First-principles data

## Zr5Ni4Al (P4/m)
AM05 results
density of electronic states g(E) within roughly 0.2 eV on either side of the Fermi level: 0.714 states/eV per atom

## tetragonal Re3Cr2 (P4/mmm, tetragonal)
DFT-r2SCAN results
density of electronic states g(E) within roughly 0.2 eV on either side of the Fermi level: 1.001 states/eV per atom

## tetragonal I (I4/mmm, tetragonal)
HSE06+D3(BJ) results
density of electronic states g(E) within roughly 0.2 eV on either side of the Fermi level: 0.370 states/eV per atom

## 2H-TaS2 (P63/mmc, hexagonal)
rev-vdW-DF2 results
density of electronic states g(E) within roughly 0.2 eV on either side of the Fermi level: 0.797 states/eV per atom
energy relative to the P-6m2 phase: 3.58 meV/atom

## orthorhombic NiAg2Cu5 (Pmmm, orthorhombic)
DFT (LDA) results
density of electronic states g(E) within roughly 0.2 eV on either side of the Fermi level: 0.361 states/eV per atom

## hexagonal CuNiSn (P-62m, hexagonal)
AM05 results
density of electronic states g(E) within roughly 0.2 eV on either side of the Fermi level: 0.460 states/eV per atom

## tetragonal ScSbS (P4/nmm, tetragonal), +3% uniaxial deformation along [001]
DFT-HSE06 results
density of electronic states g(E) within roughly 0.2 eV on either side of the Fermi level: 0.061 states/eV per atom

## tetragonal SrPbBi2 (P4/mmm, tetragonal)
WC results
density of electronic states g(E) within roughly 0.2 eV on either side of the Fermi level: 0.600 states/eV per atom
Fermi velocity averaged over the Fermi surface: 6.750 10⁵ m/s

## LaPdCuZn (R3m), -0.5% biaxial strain in the (0001) plane
r2SCAN+rVV10 results
density of electronic states g(E) within roughly 0.2 eV on either side of the Fermi level: 0.574 states/eV per atom
Fermi velocity averaged over the Fermi surface: 5.180 10⁵ m/s
energy relative to the unstrained structure: 0.454 meV/atom
average in-plane stress (tensile positive): -0.689 GPa

## orthorhombic VTe2 (Pnnm, orthorhombic)
PBEsol+SOC results
remark: not the ground state
density of electronic states g(E) within roughly 0.2 eV on either side of the Fermi level: 0.666 states/eV per atom
maximum site-projected spin moment: 0.817 μ_B
maximum absolute site-resolved orbital moment m_orb: 0.007 μ_B

## Ta5Nb (P-3m1), +1.5% uniaxial strain along [0001]
vdW-DF3-opt1 results
density of electronic states g(E) within roughly 0.2 eV on either side of the Fermi level: 1.343 states/eV per atom

## hexagonal Co4PdCu (P-6, hexagonal), -0.8% uniaxial deformation along [11-20]
DFT-HSE06 results
remark: doubtful: the cells may be in different spin or electronic states, so their differences needn't come from the stated change
density of electronic states g(E) within roughly 0.2 eV on either side of the Fermi level: 0.373 states/eV per atom
spin polarisation of the electronic states near the Fermi level: -29.41 %
maximum site-projected spin moment: 2.204 μ_B

## tetragonal CaCoGe (P4/nmm, tetragonal), pressure: 3 GPa
DFT-HSE06 results
density of electronic states g(E) within roughly 0.2 eV on either side of the Fermi level: 0.348 states/eV per atom

## monoclinic ZrWSe4 (P2/m, monoclinic)
DFT-HSE06 results
density of electronic states g(E) within roughly 0.2 eV on either side of the Fermi level: 0.431 states/eV per atom

## trigonal Sn2TiSe6 (P-31m, trigonal)
SCAN+rVV10 results
density of electronic states g(E) within roughly 0.2 eV on either side of the Fermi level: 0.192 states/eV per atom

## orthorhombic TaV4Mo (Cmmm, orthorhombic)
WC results
density of electronic states g(E) within roughly 0.2 eV on either side of the Fermi level: 1.270 states/eV per atom

## UAg2Ge2 (I4/mmm)
r2SCAN-L results
density of electronic states g(E) within roughly 0.2 eV on either side of the Fermi level: 0.535 states/eV per atom
spin polarisation of the electronic states near the Fermi level: 49.80 %
maximum site-projected spin moment: 2.624 μ_B

## monoclinic Zn2Pb2As3P (C2, monoclinic)
AM05 results
density of electronic states g(E) within roughly 0.2 eV on either side of the Fermi level: 0.050 states/eV per atom

## tetragonal Al5N2P2Bi (I-4m2, tetragonal)
DFT-PBEsol results
remark: doubtful
density of electronic states g(E) within roughly 0.2 eV on either side of the Fermi level: 0.277 states/eV per atom

## L10 NiPt, +1.5% [001]/[100] shear strain
DFT-PBEsol results
density of electronic states g(E) within roughly 0.2 eV on either side of the Fermi level: 1.585 states/eV per atom
Fermi velocity averaged over the Fermi surface: 3.059 10⁵ m/s
spin polarisation of the electronic states near the Fermi level: -37.16 %
maximum site-projected spin moment: 0.632 μ_B
energy relative to the unstrained structure: 1.265 meV/atom
shear stress σ_s: 2.054 GPa
lab value: unstrained Ni0.5Pt0.5 (alloy, Fm-3m): ordered moment = 0.28 μB (for Ni, magnetic diffuse neutron scattering)

## orthorhombic Sc2Cu2Al2InSn (Cmmm, orthorhombic), (100) in-plane biaxial strain of +0.75%
DFT-PBEsol results
density of electronic states g(E) within roughly 0.2 eV on either side of the Fermi level: 0.452 states/eV per atom
energy relative to the unstrained structure: 0.965 meV/atom
average in-plane stress (tensile positive): 1.193 GPa

## MnRuBr6 (C2/m)
DFT (LDA) results
density of electronic states g(E) within roughly 0.2 eV on either side of the Fermi level: 0.833 states/eV per atom
spin polarisation of the electronic states near the Fermi level: -11.37 %
maximum site-projected spin moment: 4.255 μ_B

## hexagonal Ba2PtCuSb2 (P-6m2, hexagonal)
TPSS results
density of electronic states g(E) within roughly 0.2 eV on either side of the Fermi level: 0.414 states/eV per atom

## CaFeSi2 (Cmcm), at 2.5 GPa
DFT-r2SCAN results
density of electronic states g(E) within roughly 0.2 eV on either side of the Fermi level: 0.597 states/eV per atom
maximum site-projected spin moment: 1.696 μ_B